Computed values

compound	symmetry	case	lab value	theory	remark	result
AlBN2	R3m	pressure: 1.5 GPa	-	HSE06	-	calculated band gap 4.52 eV
KAgTiF6	P312	-	-	r2SCAN	-	lattice constant a 5.915 Å; density 3.311 g/cm³; mean distance to the nearest neighbour 2.030 Å
B11 TiAg	P4/nmm	+2.4% uniaxial strain along [110]	unstrained TiAg (P4/mmm): volume = 17.17 Å³/atom (diffraction)	MACE-MPA-0 (machine-learned potential)	-	volume 17.7 Å³/atom
MnPt2	Immm	-	-	PBEsol	not the ground state	magnetic moment 1.12 μB/atom
Ag2CdVTe4	I-42m	uniaxial strain ∥ [001]: -1%	-	HISS	doubtful: it relaxed to a cell whose proportions differ from the given one's by over 8%	calculated band gap 0.00 eV
CsK2InCl4	P2/m	at the lattice parameters of RbK2InCl4	-	HSE06	without LO-TO splitting	highest zone-center phonon 160 cm-1
CdSn2Br6	C2/m	-	-	rVV10	-	volume 30.8 Å³/atom
KTl2TaO4	Cm	-1.5% biaxial strain in the (001) plane, other dimensions held	-	PBEsol	-	energy relative to the unstrained cell 1.805 meV/atom; mean in-plane stress, positive in tension -0.956 GPa
TiClI3	P63mc	at 6 GPa	-	PBEsol+DMFT	-	calculated band gap 1.48 eV
Sr4Cd4SiGe3	I4mm	on the lattice of Ca4Cd4SiGe3	-	SevenNet-0 (machine-learned potential)	-	lowest optical phonon at the zone centre (negative if imaginary) 48.70 cm⁻¹
VPd2Cu	P4/mmm	-	-	PBEsol	-	formation energy -0.20 eV/atom
Ba3Ca	Cmmm	-	-	MS1	doubtful	mean Fermi velocity 2.318 10⁵ m/s
Na3MoO3F3	R3	-3% biaxial strain in the (0001) plane	unstrained Na3MoO3F3 (R3): volume = 13.31 Å³/atom (diffraction)	PET-OMat-S (machine-learned potential)	-	volume 13.4 Å³/atom
IrPt2	P-3m1	-	-	HSE06	doubtful: it includes the strain energy of another functional's geometry	formation energy 0.06 eV/atom
NaAlSnTe4	I-4	-	-	r2SCAN	-	mean electronic relative permittivity 6.424; long-wavelength refractive index (mean over directions) 2.535
HfZr5Rh4Cu2	I4mm	(110) biaxial strain, ε = +4.5%	-	PBEsol	-	density of states within about 0.4 eV of the Fermi level 0.891 states/eV per atom; energy relative to the unstrained cell 18.18 meV/atom; mean in-plane stress, positive in tension 3.967 GPa